Simulation summary

Compound & Symmetry & System & Theory & Remark & Result & measured \\
\hline
Ge$_2$SiN$_4$ & I-42d & - & GW (G₀W₀@r2SCAN) & - & calculated electronic band gap 4.6 eV & - \\
ZnSiN2 & P-6m2 & - & LDA (VWN) & - & N(E) within ~0.2 eV of E$_F$ 0.275 states/eV per atom; average Fermi velocity 5.242 10⁵ m/s & - \\
MnFe3 & P2/m & - & MEAM (force field) & without LO-TO splitting & highest optical phonon frequency at Γ 272 cm^-1 & - \\
Ir$_3$CuN & Pm-3m & - & DFT (r2SCAN) & - & bulk modulus K 280 GPa & - \\
TaPtSe4 & P2/m & - & RPA@r2SCAN & doubtful: the cell's symmetry or starting geometry may have kept it from a lower structure & energy relative to the P-3m1 ordering with 0% unlike pairs 92.40 meV per atom & - \\
TaV$_5$Nb & P-1 & under 5 GPa pressure & PET-OMat-S (machine-learned potential) & - & mean atomic volume 15 Å3/atom & - \\
CsTlCu$_2$I$_4$ & I222 & - & DFT (r2SCAN) & - & directionally averaged hole effective mass (harmonic mean) 5.311 m_0 & - \\
Cd$_3$Dy & I4/mmm & ε_[110] = -2.4%, uniaxial & SevenNet-l3i5 (machine-learned potential) & - & mean atomic volume 23 Å3/atom & - \\
TiTa$_2$Fe$_3$ & P4/mmm & - & PBEsol+DMFT & - & highest long-lived on-site d-electron moment in the paramagnetic (PM) phase 0.797 Bohr magnetons; maximum instantaneous local moment of a d shell 1.818 Bohr magnetons; quasiparticle mass enhancement 1/Z 1.836 & - \\
NbRu2Fe & P4/mmm & - & MS1 & - & net magnetic moment μ 1.1 μB per atom & - \\
Zr3TaC2N2 & R-3m & - & mTASK & - & calculated electronic band gap 0.0 eV & - \\
C22H10Cl4N2 & P-1 & at 4 GPa & rVV10 & - & electron effective mass 1.17 m_0 & - \\
Mg$_2$ScNbO$_6$ & Fm-3m & - & SCAN+rVV10 & - & mean atomic volume 12 Å3/atom & - \\
Co3Al3Si & R-3m & - & PET-OMat-S (machine-learned potential) & - & formation energy per atom -0.5 eV atom⁻¹ & - \\
Fe$_3$Pt$_8$ & C2/m & - & hybrid DFT (HSE06) & - & mean atomic volume 15 Å3/atom & - \\
BeCd3S4 & I-42m & +2% uniaxial strain along [110] & DFT (r2SCAN) & - & directionally averaged hole effective mass (harmonic mean) 0.448 m_0; elastic strain energy 1.728 meV per atom; uniaxial stress (+ tensile, − compressive) 1.331 GPa & - \\
Ag$_7$Ga & Fmmm & - & GFN1-xTB (tight binding) & without LO-TO splitting & highest optical phonon frequency at Γ 168 cm^-1 & - \\
BeZnSn$_2$As$_4$ & I-42m & - & MACE-MPA-0 (machine-learned potential) & - & second-order elastic constant C$_{44}$ 36.20 GPa; Poisson's ratio (Voigt–Reuss–Hill average) 0.308; speed of sound (longitudinal, polycrystalline) 4.433 km s⁻¹; aggregate shear-wave velocity V$_S$ 2.334 km s⁻¹; θ$_D$^el 267.8 K & - \\
SrAuAs & P-6m2 & - & PET-OMAD-S (machine-learned potential) & - & bulk modulus K 61 GPa & - \\
Y$_4$GeAsSe$_2$ & P2/m & - & PET-OMat-S (machine-learned potential) & - & G$_H$ 43.39 GPa; Hill-averaged Young's modulus 107.8 GPa; Poisson's ratio (Voigt–Reuss–Hill average) 0.242; speed of sound (longitudinal, polycrystalline) 4.800 km s⁻¹; aggregate shear-wave velocity V$_S$ 2.800 km s⁻¹; θ$_D$^el 317.1 K & - \\
RhPdIn$_2$ & P4/mmm & P4/mmm configuration 2 prior to optimization & vdW-DF-cx & - & N(E) within ~0.2 eV of E$_F$ 0.515 states/eV per atom; average Fermi velocity 5.017 10⁵ m/s & - \\
C$_3$Te$_2$ & Cmce & under 2 GPa pressure & rev-vdW-DF2 & - & N(E) within ~0.4 eV of E$_F$ 0.311 states/eV per atom & - \\
CaS$_2$C$_2$O$_6$Cl$_6$ & R-3 & - & PBEsol+D3(BJ) & doubtful & directionally averaged hole effective mass (harmonic mean) 3.131 m_0 & - \\
Cr$_5$Fe$_3$ & Cmmm & - & PBEsol+SOC & - & N(E) within ~0.2 eV of E$_F$ 1.060 states/eV per atom; largest local spin magnetic moment μ$_{spin}$ 1.912 Bohr magnetons; largest orbital moment magnitude on any atom 0.043 Bohr magnetons & - \\
TiFeAs & P-62m & - & DFT-PBEsol & - & density ρ 7.564 g/cm^3; average nearest-neighbor distance 2.424 Å; cell parameter a 6.087 Å; cell parameter along the c axis 3.667 Å; mean distance between the titanium site and the 15 closest atoms 2.838 Å & - \\
PdAg$_2$Se & Cmcm & (001) plane strained biaxially by -1.5% & DFT (r2SCAN) & - & cell parameter a 8.035 Å; unit cell dimension b 6.139 Å; cell parameter along the c axis 5.979 Å; density ρ 9.034 g/cm^3; average nearest-neighbor distance 2.534 Å; shortest Pd nearest-neighbour distance 2.432 Å & - \\
LiZn$_2$AlO$_4$ & I-42m & - & DFT-PBEsol & - & formation energy per atom -2.1 eV atom⁻¹ & - \\
VIrRhCo & Pmmm & - & hybrid DFT (HSE06) & - & formation energy per atom -0.2 eV atom⁻¹ & - \\
cubic calcium metasilicate perovskite & Pm-3m & (001) plane strained biaxially by -0.75% & r2SCANh & - & mean atomic volume 9 Å3/atom & unstrained CaSiO3 (P-1): volume = 12.18 Å³/atom (diffraction) \\
K$_2$TeBrCl$_5$ & I4mm & ε_[100] = -1.2%, uniaxial & DFT (r2SCAN) & - & mean atomic volume 30 Å3/atom & - \\
Sc$_2$SeTe$_2$ & R3m & - & r2SCAN+rVV10 & - & directionally averaged hole effective mass (harmonic mean) 0.306 m_0 & - \\
ordered Sn$_{0.625}$Ge$_{0.375}$O & P4mm & P4mm-ordered, unlike-pair fraction 33% & HSE06@PBE & - & calculated electronic band gap 0.7 eV & - \\